First-principles data

[mBJ] nickel tantalate (Cmmm) (remark: not the ground state): largest on-site spin moment = 1.802 μB [measured: NiTa2O6 (tri-rutile, P42/mnm): ordered moment = 1.93 μB (for Ni, 2 K, neutron powder diffraction)]
[HSE06] NaCl-type terbium monotelluride, ε_biax = +1% in the (110) plane: largest on-site spin moment = 5.991 μB
[HSE06] Cr2MoTe6 (C2/m) (remark: doubtful): largest on-site spin moment = 3.150 μB
[r2SCAN0] F3GaV (Pm-3m), ε_biax = +2% in the (001) plane: largest on-site spin moment = 2.428 μB, energy difference ΔE with respect to the unstrained lattice = 6.336 meV atom⁻¹, mean in-plane stress σ∥ (positive = tensile) = 3.466 GPa
[optB86b-vdW+U] Ce2O2S (P-3m1): largest on-site spin moment = 0.975 μB
[HSE12] Br5Li2Ni (Cm), ε_biax = +0.8% in the (010) plane: largest on-site spin moment = 1.153 μB
[r2SCAN] CuMnO2 (P-1), uniaxial [100] strain of -2%: largest on-site spin moment = 3.683 μB, energy difference ΔE with respect to the unstrained lattice = 3.494 meV atom⁻¹, uniaxial stress (tension positive) = -4.619 GPa [measured: unstrained CuMnO2 (triclinic low-temperature crednerite (C-1 setting), P-1): ordered moment = 3.03 μB (for Mn, 4 K, neutron powder diffraction)]
[HSE06] Cr4Se8Zr (P-3m1), ↑↓↑↓ spin stacking of (10-10) planes: largest on-site spin moment = 3.007 μB
[HSE06] Cr2CuO6Sn (R3): largest on-site spin moment = 2.894 μB
[mBJ] Ba3HfMn2O9 (P-3m1), +3% shear, axes [0001] and [11-20]: largest on-site spin moment = 2.509 μB
[PBEsol] cubic strontium nickel tungstate: largest on-site spin moment = 1.606 μB [measured: Sr2NiWO6 (I4/m): ordered moment = 1.9 μB (for Ni, give or take 0.2, at 1.5 K, by neutron diffraction, on a powder)]
[r2SCAN] CoFeLa2O6 (R-3), uniaxial [0001] strain of -2.25%: largest on-site spin moment = 3.927 μB, energy difference ΔE with respect to the unstrained lattice = 4.872 meV atom⁻¹, uniaxial stress (tension positive) = -5.882 GPa